First-principles data

orthorhombic CsSmGeSe4 [P2_12_12_1] (structure relaxed with r2SCAN+rVV10) was studied in CAM-B3LYP (remark: 4f levels left out), where its computed Eg equals 5.23 eV. Experimentally, it has a band gap of 2.2 eV. half-Heusler HfCoSb [F-43m] was studied in B3LYP, where its computed Eg equals 1.88 eV. monoclinic Cs2ZnGe3S8 [P2_1/c] was studied in r2SCAN-L (remark: it relaxed far from the starting structure), where its computed Eg equals 2.33 eV. Measurements on Cs2ZnGe3S8 (phase not stated) find a band gap of 3.32 eV. Within revPBE+D3, half-Heusler ErPdBi (remark: 4f levels left out) is found to have a computed Eg of 0.00 eV. Within PBEsol with ACBN0's U's, double perovskite cesium sodium iron chloride (using the Hubbard-U-corrected r2SCAN-rVV10 structure) is found to have a computed Eg of 2.31 eV. Experiment gives it an optical gap of 2.1 eV (roughly, at room temperature, by optical absorption and photoluminescence, on a single crystal). Within MS2, chalcopyrite-type zinc germanium diphosphide is found to have a computed Eg of 1.55 eV. When it is measured, the band gap is 2.2 eV. orthorhombic dibarium silicate [Pnma] was studied in MS2, where its computed Eg equals 5.16 eV. Within PBE0, B1 potassium fluoride is found to have a computed Eg of 8.89 eV. In experiments on it, the optical gap is 9.8 eV (lowest absorption peak). Within PBE0, orthorhombic BaSm2ZnO5 [Pnma] (remark: 4f levels left out) is found to have a computed Eg of 5.31 eV. monoclinic Pb2VO2(SeO3)2Cl [P2_1] was studied in PBE0, where its computed Eg equals 3.44 eV. Measurements on Pb2VO2(SeO3)2Cl (monoclinic) find a band gap of 2.41 eV. Within r2SCANh, antifluorite dipotassium monosulfide is found to have a computed Eg of 3.31 eV. monoclinic strontium chromate(VI) [P2_1/c] (with r2SCAN cell and atomic positions) was studied in HISS, where its computed Eg equals 4.89 eV. Experiment gives it a band gap of 2.44 eV (powder, UV-visible diffuse reflectance). wurtzite magnesium telluride (structure relaxed with r2SCAN+rVV10) was studied in an optimally tuned hybrid with spin-orbit coupling, where its computed Eg equals 3.98 eV. As measured, MgTe (P63mc) has a band gap of 3.49 eV (β, wurtzite, direct). antifluorite dilithium telluride was studied in HSE, where its computed Eg equals 3.18 eV. skutterudite CoAs3 [Im-3] (on the r2SCAN structure) was studied in LC-ωPBE, where its computed Eg equals 4.45 eV. Experiment gives it a band gap of 0.25 eV (skutterudite, approximate). Within PBE0, 1T-zirconium(IV) selenide is found to have a computed Eg of 1.76 eV. As measured, it has a band gap of 1.2 eV (1T). chalcopyrite AgFeSe2 [I-42d] was studied in HSE06+D3, where its computed Eg equals 1.65 eV. As measured, AgFeSe2 (I-42d) has a band gap of 0.23 eV (chalcopyrite). Within G0W0@r2SCAN, orthorhombic caesium triborate [P2_12_12_1] (with r2SCAN cell and atomic positions) is found to have a computed Eg of 8.85 eV. Experiment gives it an optical gap of 7.42 eV (absorption edge). inverse spinel cobalt gallate [Imma] was studied in revPBE+D3 (remark: D3 may have made this false), where its computed Eg equals 0.09 eV. Measurements on CoGa2O4 (spinel, Fd-3m) find a band gap of 3.55 eV. Within G0W0@r2SCAN, plus r2SCAN's shift by spin-orbit coupling, orthorhombic tritantalum pentanitride (with r2SCAN cell and atomic positions) is found to have a computed Eg of 2.20 eV. monoclinic Ba3Ta2Se9 [P2_1/c] was studied in PBE0, where its computed Eg equals 2.58 eV. In the lab, it shows a band gap of 1.6 eV (monoclinic Ba3TM2Se9 type, powder, 298 K, UV-vis diffuse reflectance). Within HSEsol, monoclinic B2S3 [P21/c] is found to have a computed Eg of 3.02 eV. Measurements on B2S3 (phase not stated) find a band gap of 3.7 eV. Within G0W0@r2SCAN, plus r2SCAN's shift by spin-orbit coupling, elpasolite caesium silver bismuth bromide (structure relaxed with r2SCAN+rVV10) is found to have a computed Eg of 2.34 eV. When Cs2AgBiBr6 (Fm-3m) is measured, the band gap is 1.95 eV (double perovskite, single crystal, indirect). BaSrTi2O6 [Fm-3m] was studied in r2SCAN0, where its computed Eg equals 4.38 eV. Experimentally, BaSrTi2O6 (alloy, Pm-3m) has a band gap of 3.46 eV (film, optical absorption edge).